Simulation summary

| formula | space group | case | theory | remark | result | expt. |
|---|---|---|---|---|---|---|
| MgSc2HfO6 | R-3 | - | GGA-PBEsol | - | static dielectric constant ε0 15.9 | - |
| MgGeO3 | R32 | - | SevenNet-l3i5 (machine-learned potential) | without LO-TO splitting | top zone-centre optical mode 685 1/cm | MgGeO3 (R-3): highest zone-centre phonon = 719 cm⁻¹ (powder, 293 K, Raman spectroscopy) |
| K2InGaSb2 | Cm, monoclinic | - | PET-MAD-S 1.6 (machine-learned potential) | - | bulk modulus K 20 GPa | - |
| ZnTa2O6 | C2, monoclinic | +2.4% equibiaxial strain in (001) | MN12-SX | - | computed minimum direct band gap 5.707 eV | unstrained ZnTa2O6 (Pbcn): band gap = 4.36 eV |
| CdSnBi2 | Fm-3m, cubic | under 6 GPa | r²SCAN | - | computed Eg 0.00 eV | - |
| minium (Pb3O4) | - | ε_[110] = -1.2%, uniaxial | GGA-PBEsol | - | directional harmonic mean hole mass ⟨1/mh*⟩⁻¹ 1.033 m_e; E_strained − E_unstrained 0.670 meV atom⁻¹; tension-positive uniaxial stress -0.754 GPa | - |
| Hf2Ta6SiGe3 | C2 | - | r²SCAN | - | formation energy from the elements -0.48 eV per atom | - |
| Cr4Ga | I4/m | - | PET-OMat-S (machine-learned potential) | - | Voigt–Reuss–Hill shear modulus 96.42 GPa; Young's modulus E in the Hill approximation 248.6 GPa; elastic stiffness constant C11 314.2 GPa; elastic stiffness constant C12 129.5 GPa; elastic stiffness constant C13 138.8 GPa; elastic stiffness constant C33 324.3 GPa | - |
| Pt2Co5Cu | Cmmm, orthorhombic | - | EAM (force field) | - | volume per atom 11.9 A^3/atom | - |
| K6AsBi | P-6m2 | - | GGA-PBEsol | - | Voigt–Reuss–Hill shear modulus 6.03 GPa; Young's modulus E in the Hill approximation 15.64 GPa; elastic stiffness constant C11 22.68 GPa; elastic stiffness constant C12 12.08 GPa; elastic stiffness constant C13 4.07 GPa; elastic stiffness constant C33 28.99 GPa | - |
| Zr10CrW | P-1, triclinic | +0.8% equibiaxial strain in (001) | r²SCAN | - | unit-cell parameter a 5.835 Å; unit-cell parameter b 6.840 Å; c 7.659 Å; ρ 7.316 g/cc; average nearest-neighbor distance 2.843 Å; min. Zr–1NN distance 2.729 Å | - |
| Ti2Sn | P63/mmc | +3.6% shear strain between [1-100] and [0001] | r²SCAN | - | average nearest-neighbor distance 2.757 Å; min. Ti–1NN distance 2.730 Å; maximum first-shell bond length around titanium 3.118 Å | - |
| Ga4SbBi3 | R3m, rhombohedral | - | r²SCAN | - | computed Eg 0.00 eV | - |
| Tl2PbBr4 | C2/m, monoclinic | - | r2SCAN+rVV10 | doubtful: it includes the strain energy of another functional's geometry | formation energy from the elements -1.14 eV per atom | - |
| Al2SeS | R3m, rhombohedral | - | LDA | - | formation energy from the elements -0.81 eV per atom | - |
| NiTa2H12 | P-1, triclinic | - | rVV10 | - | bulk modulus K 88 GPa | - |
| TaWTi2C4 | C2/m, monoclinic | - | HSE | - | computed Eg 0.00 eV | - |
| HfZr2Se3Te3 | P3m1, trigonal | - | rev-vdW-DF2 | - | formation energy from the elements -1.12 eV per atom | - |
| Ti2WAl2 | C2/m, monoclinic | - | r²SCAN | - | volume per atom 15.9 A^3/atom | - |
| AgHg2AlS4 | I-42m | - | LDA | - | computed Eg 0.39 eV | - |
| Cr2Ru5Rh5 | P-4m2, tetragonal | - | v2-sregTM | - | electronic DOS in a window of about ±0.4 eV centered on the Fermi energy 1.177 states/eV per atom | - |
| Ti3NiGe2Si2 | Pmm2, orthorhombic | - | r2SCAN-L | - | electronic DOS in a window of about ±0.2 eV centered on the Fermi energy 0.522 states/eV per atom | - |
| gamma-TeO2 | P212121 | +2% uniaxial strain along [001], other dimensions held | DSH+SOC | doubtful: a control may not isolate what it is meant to, or may not be quite as described | computed Eg 5.12 eV | unstrained TeO2 (α, P41212): optical gap = 3.75 eV |
| TaVSi3C5 | P3m1 | - | r²SCAN | - | ρ 5.519 g/cc; average nearest-neighbor distance 1.919 Å; unit-cell parameter a 3.154 Å; c 13.14 Å; avg. NN distance at the V site (4 neighbors) 1.945 Å | - |
| AlCu5 | P2/m | - | HSE | - | bulk modulus K 125 GPa | - |
| Sc3Au2In | P4/mmm | - | PET-OMat-S (machine-learned potential) | - | volume per atom 20.8 A^3/atom | - |
| FeNiLi2 | P4mm, tetragonal | - | GGA-PBEsol | - | magnetic moment per atom 0.67 μB per atom | - |
| Pt10AlGaAs2 | I4/mmm, tetragonal | - | GGA-PBEsol | - | volume per atom 15.5 A^3/atom | - |
| BaSnZrTiO6 | P4mm, tetragonal | -2.25% equibiaxial strain in (001), other strain components zero | r²SCAN | - | computed Eg 1.40 eV | - |
| CaMgOS | P63mc, hexagonal | - | TM | - | directional harmonic mean hole mass ⟨1/mh*⟩⁻¹ 0.755 m_e | - |
| HfTa2TiO8 | P2/m, monoclinic | - | r²SCAN | - | volume per atom 11.8 A^3/atom | - |
| Ca3Cd2Ge4 | C2/m | - | GGA-PBEsol | - | electronic DOS in a window of about ±0.2 eV centered on the Fermi energy 0.217 states/eV per atom | - |